First-principles data

When ClO3PbV [Pnma] is calculated with RPBE (remark: it relaxed far from the starting structure), the formation energy is -1.81 eV atom⁻¹.
When CaN2Zn2 [P-3m1] is calculated with r²SCAN+rVV10, the formation energy is -0.60 eV atom⁻¹.
When NaV2O5 [Pmmn] is calculated with r²SCAN+D4, the formation energy is -2.60 eV atom⁻¹.
We ran rev-vdW-DF2 on YFe3 [R-3m] and found that its formation energy is -0.09 eV atom⁻¹.
We ran r²SCAN-L on PS4Tl3 [Pnma] and found that its formation energy is -0.53 eV atom⁻¹.
We ran HSEsol on DyCuGe [P63mc] and found that its formation energy is -0.81 eV atom⁻¹.
In the lab, B4C (R-3m) shows a formation enthalpy of -17.1 kcal/mol (298 K). We ran DFT-r2SCAN on rhombohedral B4C [R-3m] and found that its formation energy is -0.04 eV atom⁻¹.
We ran HSEsol on LiZnP [F-43m] and found that its formation energy is -0.64 eV atom⁻¹.
We ran BEEF-vdW on LiO8V3 [P2_1/m] and found that its formation energy is -2.32 eV atom⁻¹.
In the lab, CuSO4·5H2O (P-1) shows a formation enthalpy of -2279.6 kJ/mol for CuSO4(H2O)5 (chalcanthite, 298.15 K). We ran DFT-PBEsol on CuSO4·5H2O [P-1] and found that its formation energy is -1.13 eV atom⁻¹.
Experimentally, MnO (Fm-3m) has a formation enthalpy of -385.22 kJ/mol (manganosite, 298 K, calorimetry). We ran DFT-PBEsol on rock salt MnO and found that its formation energy is -1.20 eV atom⁻¹.
In the lab, ZrRu (Pm-3m) shows a formation enthalpy of -150 kJ/mol (calorimetry). When B2 ZrRu [Pm-3m] is calculated with r²SCAN-L, the formation energy is -0.68 eV atom⁻¹.
We ran r²SCAN-L on AgZr2 [I4/mmm] and found that its formation energy is -0.08 eV atom⁻¹.
As measured, BiBrO (P4/nmm) has a formation enthalpy of -297 kJ/mol. When tetragonal BiBrO [P4/nmm] is calculated with PBE+D3, the formation energy is -1.19 eV atom⁻¹.
Experiment gives Ga3Sc5 (P63/mcm) a formation enthalpy of -475 kJ/mol (give or take 0.021, by high-temperature direct synthesis calorimetry). We ran DFT (LDA) on Ga3Sc5 [P6_3/mcm] and found that its formation energy is -0.55 eV atom⁻¹.
We ran optB86b-vdW on Hg3Se2Br2 [C2/m] and found that its formation energy is -0.33 eV atom⁻¹.
We ran optB88-vdW on orthorhombic GdMnO3 and found that its formation energy is -2.90 eV atom⁻¹.
When BiClO (P4/nmm) is measured, the formation enthalpy is -366.9 kJ/mol (tetragonal, 298 K). When matlockite-type BiClO is calculated with DFT-HSE06, the formation energy is -1.22 eV atom⁻¹.
Experimentally, BNi3 (Pnma) has a formation enthalpy of -88.9 kJ/mol (orthorhombic, 298 K). We ran optB88-vdW on BNi3 [Pnma] and found that its formation energy is -0.23 eV atom⁻¹.
When LiNb3O8 [P2_1/c] is calculated with r²SCAN+rVV10, the formation energy is -2.90 eV atom⁻¹.
We ran rev-vdW-DF2 on BBi3O9Te [P6_3] and found that its formation energy is -1.56 eV atom⁻¹.
Experimentally, PtZr (Cmcm) has a formation enthalpy of -190 kJ/mol. We ran DFT-r2SCAN on CrB-type PtZr and found that its formation energy is -1.21 eV atom⁻¹.
Experimentally, YAlO3 (perovskite, Pnma) has a formation enthalpy of -1813.4 kJ/mol (298 K). We ran HSE06+D3 on hexagonal YAlO3 [P63/mmc] and found that its formation energy is -3.46 eV atom⁻¹.
When delafossite CuInO2 [R-3m] is calculated with BEEF-vdW, the formation energy is -1.16 eV atom⁻¹.
When Ba5Ta4O15 [P-3m1] is calculated with revTPSS, the formation energy is -3.06 eV atom⁻¹.
In experiments on Cl3Y (C2/m), the formation enthalpy is -1000 kJ/mol (single crystal, 298 K). We ran r²SCAN0 on Cl3Y [C2/m] and found that its formation energy is -2.69 eV atom⁻¹.
We ran r²SCAN+rVV10 on kotoite-type B2Mg3O6 and found that its formation energy is -2.93 eV atom⁻¹.
When O7Ti2Yb2 [Fd-3m] is calculated with vdW-DF3-opt2, the formation energy is -3.28 eV atom⁻¹.
When vacancy-ordered double perovskite Rb2TeBr6 [Fm-3m] is calculated with optB86b-vdW, the formation energy is -1.09 eV atom⁻¹.
Experiment gives NiS (R3m) a formation enthalpy of -82 kJ/mol (millerite, 298.15 K). When rhombohedral NiS is calculated with HSEsol, the formation energy is -0.60 eV atom⁻¹.
We ran HSE06, corrected for spin-orbit coupling on pyrochlore O7Sn2Ta2 and found that its formation energy is -2.20 eV atom⁻¹.
When trirutile-type NiO6Ta2 is calculated with r²SCAN, corrected for spin-orbit coupling, the formation energy is -2.69 eV atom⁻¹.